First-principles data

At the HSE level, tetragonal F6HoKNaRb (P42/mmc, #131) shows a calculated energy band gap of 6.75 eV.
According to vdW-DF-cx, orthorhombic Pb2SeTe (Ima2, #46) (lattice parameters set to In2TeSe values) has a calculated energy band gap of 0.00 eV. In the lab, unstrained PbSe0.5Te0.5 (alloy, Fm-3m) shows a band gap of 0.3 eV (300 K, optical gap).
At the r²SCAN+rVV10 level, SrRuO3 (I4/mcm) (at 4.5 GPa) shows a calculated energy band gap of 0.00 eV. Measurements on SrRuO3 (Pnma) at ambient pressure find a band gap of 0 eV (a metal, no gap).
According to WC, tetragonal AuCuPS4 (I-4, #82) has a calculated energy band gap of 0.00 eV.
At the HSE level, monoclinic BaGe3Te4 (Pm, #6) (+1.5% (100) biaxial strain) shows a calculated energy band gap of 0.89 eV.
At the r²SCAN level, monoclinic Au2Sc3Sn2Zn2 (Cm, #8) shows a calculated energy band gap of 0.00 eV.
At the QSGW level, cubic Ca2O6ScTa (Fm-3m, #225) (lattice parameters set to Ca2ScBiO6 values) shows a calculated energy band gap of 6.21 eV.
At the GGA-PBEsol level, tetragonal AlKSe2 (I-42d, #122) (at p = 4 GPa) shows a calculated energy band gap of 2.57 eV.
At the vdW-DF3-opt2 level, tetragonal strontium orthostannate (P42/ncm, #138) shows a calculated energy band gap of 2.95 eV. Experimentally, Sr2SnO4 (Cmce) has an optical gap of 4.6 eV (roughly, at an unstated temperature, by optical absorption).
According to OFR2, Ta2Nb3Ti2 (R-3m) (on the lattice of Ta2W3Ti2) has a calculated energy band gap of 0.00 eV.
At the vdW-DF2 level, monoclinic Cu2GeSc2Se8Si (C2, #5) shows a calculated energy band gap of 1.04 eV.
According to r²SCAN, monoclinic Cs4NiO4 (C2/m, #12) has a calculated energy band gap of 0.29 eV.
At the HSE12s level, cubic perovskite SrFeO3 (Pm-3m) (spins parallel) shows a calculated energy band gap of 0.00 eV. As measured, SrFeO3 (Pm-3m) has a band gap of 0.0 eV (film, ellipsometry).
At the GW (G0W0 from HSE06) level, triclinic AlFe3InSi3 (P-1, #2) (-2% (001) biaxial strain) (remark: doubtful) shows a calculated energy band gap of 1.06 eV.
At the revTPSS level, orthorhombic Ca3F2Sn (Cmcm, #63) (at p = 1 GPa) shows a calculated energy band gap of 1.08 eV.
At the HSEsol level, tetragonal MgPt9Zr2 (P4/mmm, #123) (+1% (110) biaxial strain) shows a calculated energy band gap of 0.00 eV.